## Au2 Mn1 (space group I4/mmm, #139), (001) biaxial strain, ε = +1.6%
PET-OMat-S (machine-learned potential) results
E_strain: 2.965 meV/atom
mean in-plane stress σ∥ (positive = tensile): 1.784 GPa

## C2 Si1 W1 (space group P3m1, #156)
PET-MAD-S 1.6 (machine-learned potential) results
formation energy per atom: 0.13 eV/atom

## ordered Ba0.5Ca0.5SnO3 (space group P4/mmm, #123)
PBE results
CBM effective mass: 0.17 m_e

## Y5GaN6 (space group P-6m2)
PET-OMAD-S (machine-learned potential) results
lowest zone-centre optic mode frequency (negative when imaginary): 88.00 1/cm

## C1 N1 Nb1 Ta1 (space group Pmm2, #25)
PBE results
remark: doubtful: it includes the strain energy of another functional's geometry
formation energy per atom: -0.72 eV/atom

## B2 VRu (space group Pm-3m)
r2SCAN results
cell volume per atom: 13.4 Å³/atom
expt.: volume 13.37 Å³/atom (diffraction)

## NaLiBi2O6 (space group R3)
HSE06@PBE results
computed energy band gap: 1.58 eV

## ordered CdTe0.75Se0.25 (space group P-43m, #215), +5.4% shear, axes [001] and [110]
PET-OMAD-S (machine-learned potential) results
E_strain: 5.730 meV/atom
τ_shear: 1.048 GPa

## Ga1 Te1, sheet
rSCAN results
ionization potential: 5.55 eV

## Al1 N1 (space group Fm-3m, #225), (001) biaxial strain, ε = -2%
PBE results
cell volume per atom: 8.2 Å³/atom
expt.: unstrained Al1 N1 (P63mc): volume 10.43 Å³/atom (diffraction)

## As2 Ga3 P1 (space group Cm, #8), chemically ordered, Imm2
r2SCAN results
a-axis lattice constant: 6.850 Å
b-axis lattice constant: 11.86 Å
c lattice constant: 6.850 Å
ρ: 4.936 g cm⁻³
mean nearest-neighbour distance: 2.393 Å

## Ge1 Nb1 Si3 W1 (space group Amm2, #38), (100) biaxial strain, ε = +3.6%
PET-OMat-S (machine-learned potential) results
E_strain: 50.13 meV/atom
mean in-plane stress σ∥ (positive = tensile): 13.81 GPa

## As5 Ca2 Mn6 (space group I4/mmm, #139)
PBE results
magnetic moment: 0.98 Bohr magnetons per atom

## hexagonal close-packed Al
PET-OMat-S (machine-learned potential) results
remark: without LO-TO splitting
highest phonon wavenumber at q = 0 (without LO–TO splitting): 286 1/cm

## Pb3 S1 Se2 (space group Immm, #71)
PBEsol results
computed lowest direct bandgap: 0.167 eV

## Pb3 Si1 (space group R3m, #160)
optB88-vdW results
electronic density of states near the Fermi level (within about 0.2 eV): 0.271 states/eV per atom

## TaNbO5 (space group Pmc21)
RPBE results
remark: doubtful
harmonic mean of the directional hole effective masses: 4.445 m_e

## LuYO3 (space group P3m1), +2% biaxial strain in the (0001) plane, other dimensions held
GW (G₀W₀@PBE) results
remark: doubtful: the result may have an error that comes from the set-up or the analysis
computed energy band gap: 4.65 eV

## Ge1 Sb2 Te4, sheet
rev-vdW-DF2 results
computed lowest direct bandgap: 0.576 eV

## Hf1 S2 Se2 Sn1 (space group C2, #5)
PET-OMat-S (machine-learned potential) results
cell volume per atom: 32.9 Å³/atom

## La3Co2 (space group R-3)
PBEsol results
cell volume per atom: 23.0 Å³/atom

## wurtzite GaP (space group P63mc, #186), (0001) biaxial strain, ε = -1.5%
PBE results
a-axis lattice constant: 3.825 Å
c lattice constant: 6.433 Å
ρ: 4.104 g cm⁻³
mean nearest-neighbour distance: 2.358 Å
smallest first-neighbour distance of gallium: 2.358 Å
largest Ga–ligand distance in the first coordination shell: 2.388 Å
expt.: GaP (P63mc): a = 3.839, c = 6.34 Å (nanostructure, powder X-ray diffraction); unstrained GaP (zincblende, F-43m): density 4138 kg/m³, or 4.138 g/cm³ (298 K)

## C2 Si1 Ta1 (space group P63mc, #186)
r2SCAN results
density of states at the Fermi level: 0.323 states/eV per atom
Voigt–Reuss–Hill shear modulus: 113.2 GPa
VRH Young's modulus: 287.7 GPa
single-crystal elastic constant C11: 413.7 GPa
single-crystal elastic constant C12: 116.2 GPa
single-crystal elastic constant C13: 119.3 GPa

## hexagonal MoP, (0001) biaxial strain, ε∥ = +2.4%, ε⊥ = 0
AM05 results
electronic density of states near the Fermi level (within about 0.2 eV): 0.444 states/eV per atom
mean Fermi speed: 5.636 10⁵ m/s

## CePbGa2O6 (space group R32)
PBE results
formation energy per atom: -2.02 eV/atom

## ordered Ge0.5Si2.5N4 (space group Pm, #6), (010) biaxial strain, ε∥ = -3%, ε⊥ = 0
rev-vdW-DF2 results
CBM effective mass: 0.50 m_e

## Mo1 N2 Ti1 (space group P-6m2, #187), under an applied pressure of 4 GPa
PBEsol results
electronic density of states near the Fermi level (within about 0.2 eV): 0.567 states/eV per atom
mean Fermi speed: 2.730 10⁵ m/s

## SiAs2O7 (space group P63/m)
PBEsol results
ρ: 3.702 g cm⁻³
mean nearest-neighbour distance: 1.706 Å
a-axis lattice constant: 4.865 Å
c lattice constant: 12.69 Å
avg. NN distance at the As site (4 neighbors): 1.702 Å

## SnGeC2 (space group Cm), +1% biaxial strain in the (001) plane
r2SCAN results
a-axis lattice constant: 5.940 Å
b-axis lattice constant: 10.28 Å
c lattice constant: 5.546 Å
ρ: 6.333 g cm⁻³
mean nearest-neighbour distance: 2.040 Å
smallest first-neighbour distance of germanium: 1.973 Å

## Ag1 Li1 Nb1 O6 Ta1 (space group R3, #146), ε_[1-100] = +1%, uniaxial
PET-MAD-S 1.6 (machine-learned potential) results
cell volume per atom: 11.6 Å³/atom

## Nb2 O6 Pb1 Sr1 (space group P4/mmm, #123)
PBE results
a-axis lattice constant: 4.068 Å
c lattice constant: 8.170 Å
ρ: 7.083 g cm⁻³
mean nearest-neighbour distance: 2.198 Å
smallest first-neighbour distance of lead: 2.876 Å
largest Pb–ligand distance in the first coordination shell: 2.922 Å

## NiZrF6 (space group Fm-3m)
PBE results
largest single-site spin moment (m_max): 1.744 μ_B